Computed values

Ti2CS (P63/mmc) by MS2 => longitudinal speed of sound 9.06 km/s, transverse speed of sound 5.55 km/s, Debye temperature 786 K; vs experimental value: longitudinal speed of sound = 8200 m/s (polycrystal), transverse speed of sound = 5248 m/s (polycrystal), Debye temperature = 745 K (hexagonal 211 MAX phase, ceramic, 300 K, from elastic constants, ultrasonic time-of-flight)